Ba3SiI2 (Fddd): calculated and measured properties

Volume. Calculations give 44.61 Å³/atom with DFT (r2SCAN), 43.36 Å³/atom with r2SCAN+rVV10, 44.74 Å³/atom with hybrid DFT (HSE06), 41.9 Å³/atom with DFT (PBEsol) and 42.07 Å³/atom with PET-OMAD-S (machine-learned potential). In the lab it is 43.50 Å³/atom (diffraction).